First-principles data

formula  space group  system  functional  computed direct band gap [eV]  experiment
AlB2N3  No. 119  at 1.5 GPa  PBEsol0  5.656  -
KZrF5 (potassium zirconium fluoride)  No. 71  -1% biaxial strain in the (001) plane  SG4  6.113  -
ScZnRhO4  Imma  +1.5% biaxial strain in the (100) plane, other dimensions held  HISS  3.660  -
GaAlN2 (gallium aluminum nitride)  No. 59  at 8 GPa  DFT (LDA)  2.527  -
ScVO4 (scandium vanadium oxide)  No. 13  at 3 GPa  TASK  2.695  ScVO4 (I41/amd) at ambient pressure: optical gap = 3.49 eV (77 K, lowest band of the luminescence excitation spectrum)
Ti2Pt2GaSb  I-42d  -  DFT (LDA)  0.705  -
NaYO2 (sodium yttrium oxide)  No. 160  -  B3PW91  5.998  -
Ca3SeC3  No. 187  -  mBJ  2.654  -